At the r2SCAN+rVV10 level, Sr2SiAs2F2 [P-4m2] shows a D$_{calc}$ of 4.63 g cm⁻³, an energy relative to competing phases of 67 meV per atom and an E$_{coh}$ of 4.59 eV atom⁻¹.

According to r2SCAN with independent particles and HSE06's gap, where absorption reaches 1 per μm, SrTe [P63/mmc] (remark: by direct transitions alone, 0.60 eV above the indirect gap) has an absorption onset (α = 1 μm⁻¹) of 3.24 eV.

According to r2SCAN+rVV10, TaOIBr [C2/m] has a heat of formation of -1.64 eV atom⁻¹.

According to HSE, TlAg$_{3}$Se$_{2}$ [C2/m] has a computed bandgap energy of 1.07 eV.

According to r²SCAN, SmRhSi$_{3}$ [I4mm] (remark: 4f levels left out) has a computed bandgap energy of 0.00 eV.

According to r²SCAN, NbSiP [P4/nmm] has a width of the energy window where the principal components of Re ε differ in sign of 0.00 eV, a CIE 1976 a,b chroma of 4, a CIELAB lightness of 75, an a* of 2, a b* component in CIE L*a*b* color space of -3 and a minimum ħω_p over polarizations of 2.63 eV.

According to GW (G0W0@r2SCAN), Cs$_{2}$Pb$_{2}$ClF$_{5}$ [Imm2] (start: r²SCAN) has a computed bandgap energy of 5.63 eV.

According to r2SCAN+rVV10, ZrTaTe6 [P21/m] has a current spin polarisation (positive for majority spin) of 0.0 %, a √⟨v_F²⟩ of 8.55 10⁵ m/s, a minimum plasma energy ħω_p over all directions of 0.83 eV, a ρλ figure of merit of 29.4 10⁻¹⁶ Ω m², a minimum ρλ over the transport axes of 12.7 10⁻¹⁶ Ω m² and a resistivity–mean free path product along the least favorable axis of 301.8 10⁻¹⁶ Ω m².

According to r2SCAN+rVV10, for one domain at 0 K, TlErP2Se6 [P21] has a magnitude of d$_{33}$ along [001] of 0.0 pC/N.

At the r²SCAN level, hexagonal K$_{2}$GeF$_{6}$ [P6$_{3}$mc] (remark: without LO-TO splitting) shows a maximum zone-center phonon frequency (no LO-TO splitting) of 639 1/cm. Experiment gives K2GeF6 (P-3m1) a highest zone-centre phonon of 630 cm⁻¹ (powder, Raman).

According to r2SCAN+rVV10, Ag$_{4}$VO$_{4}$ [I$\bar{4}$] has a net spin moment of 0.00 Bohr magnetons per atom.

According to r2SCAN+rVV10, BaMgSn [P4/nmm] has an average volume per atom of 32.7 Å³ per atom.

At the r²SCAN level, Bi$_{2}$MgHfO$_{6}$ [P2$_{1}$/c] shows a heat of formation of -2.33 eV atom⁻¹.

At the r²SCAN level, TaSiP [P4/nmm] shows a heat of formation of -0.66 eV atom⁻¹.

According to r²SCAN, MoAlSi [P4/nmm] has a heat of formation of -0.33 eV atom⁻¹.

At the r2SCAN+rVV10 level, Li$_{2}$IrPt [Pmm2] shows an average volume per atom of 13.2 Å³ per atom.